| formula | space group | case | functional | remark | result | measured |
|---|---|---|---|---|---|---|
| an isolated pair of neutral As and Bi atoms | - | lowest electronic state found, relative to the separate atoms | scalar-relativistic PBE0 | not checked against measurements | interaction energy (0.8 Å apart) 619.3 eV; interaction energy (0.9 Å apart) 380.6 eV; interaction energy (1 Å apart) 236.9 eV | - |
| gaseous Al(OAc)⁺ | - | doublet, cation of: (acetato)aluminium | ωB97X-D3(BJ) | - | Al-O distance (center to ligand) 1.831 Å; O-Al-O angle 72 degrees | - |
| single Co adatom on θ-TaN(0001), with a full layer of NH in the places of the next N | - | unreacted adsorbed state | r²SCAN+rVV10 | this method missed its lab check; the program warned about an electronic state; the slab's magnetism may be an artefact; an idealized termination | binding energy against the free atom (positive if bound) 2.95 eV | - |
| L10 CuAu | P4/mmm | r2SCAN structure | LAK + Boltzmann transport with a constant mean free path | the same calculation in r2SCAN missed its lab check; the lattice has imaginary phonons at 295 K in one or more functionals | apparent carrier density from the size of the mean Hall coefficient at 295 K 10.6 ×10²² cm⁻³; Hall mobility at 295 K per nm of mean free path 0.752 cm²/(V s) | - |
| wurtzite Al0.75Sc0.25N with B on 8.33% of the cation sites | - | (0001) film at +2% biaxial strain, one quasi-random Al32Sc12B4N48 cell | r2SCAN meta-GGA | not checked against measurements | lattice constant a 3.274 Å; lattice constant c 4.865 Å | - |
| cassiterite (tin dioxide) | - | boron at an interstitial site (B_i), lowest-energy structure on the migration pathway | HSE06 hybrid DFT | not checked against measurements | lowest principal value of the elastic dipole (positive if it expands the crystal) (charge +3, Fermi level at the valence band top) 3.6 eV; middle principal value of the elastic dipole (positive if it expands the crystal) (charge +3, Fermi level at the valence band top) 3.6 eV; highest principal value of the elastic dipole (positive if it expands the crystal) (charge +3, Fermi level at the valence band top) 9.9 eV | - |
| Pca2₁ ZrO2 with 6.25% Ce on the cation sites | - | (111) film, +1% biaxial strain, Zr30Ce2O64 SQS cell, single domain, axis 1 = long axis, axis 3 ∥ P (fluorite reference) | r2SCAN meta-GGA | not checked against measurements | piezoelectric constant d33,f of a clamped film (along its normal) -2.51 pm/V | - |
| adsorbate-free Ru(0001) | - | one impact of a neutral 25 eV F atom, normal incidence, aimed 0.1 Å from the topmost Ru atom, impact parameters 0.10 Å to top-layer Ru and 1.48 Å to Ru lying 2.0 Å below the top, slab temperature 0 K, depth measured from the topmost host atom (negative above it) | r²SCAN molecular dynamics | one trajectory, not a mean | gain in potential energy (at 0.5 fs) -2.01 eV; gain in potential energy (at 4.3 fs) -3.41 eV; gain in potential energy (at 8 fs) -3.22 eV; gain in potential energy (at 12.4 fs) 20.88 eV; gain in potential energy (at 14.6 fs) 8.28 eV; gain in potential energy (at 20.1 fs) -2.37 eV | - |
| TiCl4 adsorbed on 4H-SiC(000-1), with one H on each top C atom | - | coverage 1.02 per nm², intact | rev-vdW-DF2//r²SCAN+rVV10 | not checked against measurements; the gap nearly closes, so it's sensitive to the cell and method | adsorption energy (negative if bound) -0.39 eV | - |
| amorphous InGaZnO4 (cooled at 3 K/ps) | - | Ga atom (bonded to 4 O; to 5 O without the defect; 2.10 Å from the defect) at an O vacancy (charge 0; the missing O was bonded to 2 Ga and 1 Zn; nearest metals Ga at 1.4 Å, Zn at 1.4 Å, Ga at 2.1 Å, Zn at 3.5 Å and Zn at 3.6 Å) | HSE06 on r²SCAN geometries | such values missed their lab check; a learned potential made the glass | quadrupole coupling C_Q of ⁷¹Ga -25.7 MHz | - |
| α-cristobalite SiO2(101) slab terminated by 2.4 Me3SiO and 2.4 OH groups per nm² of surface | - | C atom (in a molecule with no bond to the surface; bonded to 3 H and O) of intact adsorbed MeOH, surface coverage 0.61 nm⁻² | HSE06 ΔSCF on r²SCAN+rVV10 geometries | its lab check passed, but had no case like this; one of several forms of this termination | core-level C 1s binding energy (from the vacuum level of the adsorbate-free surface, calibrated to one measured line) 291.27 eV | - |
| W(110) (clean surface) | - | reaction iPrOH → C3H7O* + H* (by C-H scission; iPrOH = isopropanol), surface cell area 1.13 nm², p = 10 Pa | transition-state theory on rev-vdW-DF2//r²SCAN+rVV10 | this method missed its lab check on sticking probabilities; a lower path may exist; with estimated vibrations | log10 of the rate constant of the reaction from the adsorbed state in s⁻¹ (250 °C) 7.5 | - |
| MoO2Cl2 adsorbed on amorphous HfO2 with 6.7 F per nm² | - | coverage 0.84 per nm², intact | r²SCAN+rVV10 | one small patch, and a learned potential made the glass; the surface is metastable, as it has a lower form; at best metastable, as a reacted form is lower in r2SCAN+rVV10 | shortest bond from adsorbate O to surface Hf 2.28 Å; shortest bond from adsorbate Mo to surface F 2.18 Å; largest change in Mo-O bond length on adsorption 0.040 Å; largest change in Mo-Cl bond length on adsorption -0.019 Å | - |
| C + F system (two neutral atoms in free space) | - | head-on impact, CM-frame energies, lowest electronic state obtained | scalar-relativistic r²SCAN | not checked against measurements | distance of closest approach (at 1000 eV) 0.229 Å; distance of closest approach (at 3000 eV) 0.1254 Å | - |
| slab model of the monoclinic Hf0.5Zr0.5O2 (-111) surface (P21/c, free-standing, 3 cation layers) | - | Hf planes alternating with Zr planes, no capping or adsorbates | HSE06 on r²SCAN+rVV10 geometries | not checked against measurements | surface energy (mean of both faces) 1.08 J/m2; energy relative to the bulk monoclinic (P21/c) phase 495.7 meV per cation; magnitude of the difference between its faces' vacuum levels 0.02 eV | - |
| Mg/Sb co-substituted anatase TiO2 with 1 Mg and 2 Sb on the Ti sublattice per 8 f.u. | - | space group P2, lowest-energy configuration sampled, fully relaxed at zero pressure, a ≤ b in the parent anatase frame, single domain, strain held fixed, 0 K | DFT (PBEsol) | the same calculation in r2SCAN+rVV10 missed its lab check | mean static permittivity 27.4; static permittivity along a 32.6; static permittivity along b 32.6; static permittivity along c 17.1 | - |
| the reaction NH2* + O* → NH* + OH* on Al-terminated RuAl(100) | - | - | harmonic transition-state theory on rev-vdW-DF2 | this method missed its lab check on barriers | log10 of the backward rate constant in s⁻¹ (300 °C, per site at unit coverages) 12.8 | - |
| the reaction Ti(CH3)Cl* → TiCl* + CH3* on N/Ti-terminated TiN(100) | - | - | RPBE//rev-vdW-DF2 | this method puts whole depositions too far uphill | reaction energy (each species adsorbed separately) 1.26 eV | - |
| slab model of the monoclinic ZrO2 (010) surface (P21/c, free-standing, 6 cation layers) | - | after adsorption of 1 HCl per 27 Å² on each of the two surfaces | HSE06 on r²SCAN+rVV10 geometries | not checked against measurements | surface energy (mean of both faces, relative to the crystal and free HCl at 0 K) 0.70 J/m2; energy relative to the bulk monoclinic (P21/c) phase and free HCl at 0 K 194.2 meV per cation; energy change from the bare film (per HCl taken up, negative if favorable) -1.003 eV | - |
| elementary step CH3N* → CH3* + N* at the Si/Ti-terminated (0001) surface of Ti5Si3 | - | - | RPBE//rev-vdW-DF2 | the program warned about an electronic state | activation barrier from the adsorbed reactant 1.38 eV | - |
| gas-phase EI fragmentation SiH(NH2)3 + e⁻ → [Si(NH2)3]⁺ + H + 2e⁻ | - | - | r²SCAN-D4//ωB97X-D3(BJ) | not checked against measurements | thermochemical threshold energy at 0 K 9.29 eV | - |
| Nb adatom on a free-standing h-BN monolayer with a 21.8° 5-7 grain boundary with B-B bonds | - | - | RPBE on r²SCAN+rVV10 geometries | the same calculation in r2SCAN+rVV10 missed its lab check | binding energy (at its deepest site, against the free atom, positive if bound) 1.02 eV; energy relative to the free atom (at the transition state for passing through) 1.34 eV; energy relative to an adatom on the pristine sheet (at its deepest site) -0.56 eV; energy relative to an adatom on the pristine sheet (at the transition state for passing through) 1.80 eV | - |
| lanthanum diiodide | I4/mmm, No. 139 | - | DFT (PBEsol) | without dispersion, so weakly bound layers or chains may lie too far apart | lattice constant a 3.881 Å; lattice constant c 14.079 Å | a = 3.922, c = 13.97 Å (diffraction) |
| thermal ALD cycle Ir(acac)(CO)2 / purge / O3 / purge for Ir on Ir(111) | - | doses: 10 Pa for 2 s then 100 Pa for 10 s, with 5 s purges, acac: acetylacetonate | a mean-field microkinetic model on r²SCAN+rVV10//rev-vdW-DF2 (worse than guessing on published processes) | this model missed its lab check; the model has no sink for the precursor's carbon, so any that stays limits growth; no sign that the precursor is stable; saturation is unsure, as dense layers rebuild the surface | highest temperature of the ALD window (scanned from 50 to 400 °C) 350 °C | - |